DFT results

formula & symmetry & functional & remark & result & expt. \\
\hline
rhombohedral Ga8B9N9Se8 & R-3m, No. 166 & r2SCAN+rVV10 & - & magnetic moment 0.00 Bohr magnetons per atom & - \\
hexagonal Rb2Gd3AsS4 & P6_3/mmc, No. 194 & DFT (PBE) & - & magnetic moment 0.00 Bohr magnetons per atom & - \\
PaON & F-43m & r2SCAN+rVV10 & - & formation energy per atom -3.06 eV/atom & - \\
K4BaO3 & Imm2 & hybrid DFT (HSE06) & - & magnetic moment 0.00 Bohr magnetons per atom & - \\
monoclinic KPtAs & P2_1/c, No. 14 & DFT (r2SCAN) & - & magnetic moment 0.00 Bohr magnetons per atom & - \\
tetragonal CaFeO2 & P-4m2, No. 115 & r2SCAN+U+rVV10 & - & magnetic moment 0.00 Bohr magnetons per atom & - \\
tetragonal CsKH2 & I4_1/amd, No. 141 & r2SCAN+rVV10 & - & crystallographic density Dx 2.68 g/cm3; E_hull (compound itself excluded from the hull) 28 meV atom⁻¹; E_coh 1.87 eV/atom & - \\
La2ZnTiO6 & C2/m & hybrid DFT (HSE06) & - & magnetic moment 0.00 Bohr magnetons per atom & - \\
orthorhombic SrMgSi & Pnma, No. 62 & DFT (r2SCAN) & - & formation energy per atom -0.47 eV/atom & - \\
rhombohedral Lu2Cr3O12 & R32, No. 155 & r2SCAN+U & - & crystallographic density Dx 3.63 g/cm3 & - \\
monoclinic CaSi2CN2 & P2_1, No. 4 & DFT (r2SCAN) & - & bulk modulus K 194 GPa & - \\
Ca2MgNi3 & P63/mmc & r2SCAN+rVV10 & - & magnetic moment 0.00 Bohr magnetons per atom & - \\
AgAuI2 & P3221 & r2SCAN+rVV10 & - & formation energy per atom -0.14 eV/atom & - \\
cubic perovskite KMgH3 & - & r2SCAN+rVV10 & - & volume 12.6 Å³/atom & volume 13.04 Å³/atom (diffraction) \\
tetragonal Nb4TcSi3 & I4/mcm, No. 140 & DFT (r2SCAN) & - & formation energy per atom -0.68 eV/atom & - \\
tetragonal Nd2BeSb4 & P-4m2, No. 115 & r2SCAN+rVV10 & 4f levels left out & computed band gap Eg 0.00 eV & - \\
triclinic PdPt2Cl6 & P-1, No. 2 & r2SCAN+rVV10 & - & formation energy per atom -0.63 eV/atom & - \\
HgCoGeS4 & I-42m & DFT (r2SCAN) & - & computed smallest direct band-gap energy Eg,dir 1.00 eV & - \\
monoclinic AlBO3 & C2/c, No. 15 & DFT (r2SCAN) & - & magnetic moment 0.00 Bohr magnetons per atom & - \\
rhombohedral AgBiS2 & R-3m, No. 166 & DFT (PBE) & - & magnetic moment 0.00 Bohr magnetons per atom & - \\
CoCl2 & P42/nmc & r2SCAN+rVV10 & - & formation energy per atom -1.02 eV/atom & CoCl2 (CdCl2 type, R-3m): formation enthalpy -313 kJ/mol \\
monoclinic ZnIn2S4 & P2_1, No. 4 & hybrid DFT (HSE06) & - & computed smallest direct band-gap energy Eg,dir 2.47 eV & ZnIn2S4 (hexagonal, P63mc): band gap 2.4 eV (powder, UV-vis diffuse reflectance) \\
NaCl-type LiBr & - & hybrid DFT (HSE06) & - & volume 20.6 Å³/atom & volume 20.81 Å³/atom (diffraction) \\
RbPdF3 & Pm-3m & DFT (PBE) & - & largest atom-resolved magnetic moment 0.90 Bohr magnetons; net magnetization 0.00 T; magnetic energy difference ΔE = E_other − EFM (lowest-energy other order) -85 meV per magnetic atom & - \\